{"compound": "BiAlSb2Te6", "space_group": "R3m, #160", "system": "+0.8% biaxial strain in the (0001) plane", "method": "r2SCAN+D3(BJ)", "mean atomic volume [A^3/atom]": 32.0}
{"compound": "MgSn2O3", "system": "sheet, +2% uniaxial strain along a shortest lattice vector", "method": "DFT (PBE)", "theoretical band gap Eg [eV]": 2.39}
{"compound": "half-Heusler titanium cobalt antimonide", "system": "at 2 GPa", "method": "rev-vdW-DF2", "remark": "doubtful", "hole conductivity effective mass (directional harmonic mean) [m_0]": 0.776, "lab value": "TiCoSb (half-Heusler C1b, F-43m) at ambient pressure: hole mass 1.9 m_e (single crystal, heavy holes, ARPES)"}
{"compound": "ZrPtS4", "system": "sheet", "method": "HSE06@PBE", "CBM depth below vacuum [eV]": 4.90}